Simulation summary

Formula & Space group & Method & V/N [Å^3/atom] & expt. \\
\hline
YMnCo₄ & P6̄m2 & r2SCAN meta-GGA & 14 & - \\
Cu₂GeO₃ & P1̄ & r2SCAN meta-GGA & 12 & - \\
Na₃NdAs & P4/nmm & r2SCAN meta-GGA & 35 & - \\
NaH & P63/mmc & r2SCAN meta-GGA & 14 & NaH (Fm-3m): volume 14.53 Å³/atom (diffraction) \\
Cd2GaAsS2 & Pmn21 & r2SCAN+rVV10 & 24 & - \\
MgWC₂ & I4̄2d & HSE06 hybrid DFT & 14 & - \\
NaSc₂AsS₂ & R3̄m & r2SCAN meta-GGA & 21 & - \\
Ga2V3O8 & C2/c & r2SCAN+U & 11 & - \\
Tm₁₁S₁₄ & Cm & r2SCAN meta-GGA & 22 & - \\
K₃Ba₂N & P3̄m1 & r2SCAN meta-GGA & 50 & - \\
KHg2AlTe4 & I222 & r2SCAN meta-GGA & 37 & - \\
Cu₄CdZnSn₂S₈ & P4̄2m & r2SCAN meta-GGA & 21 & - \\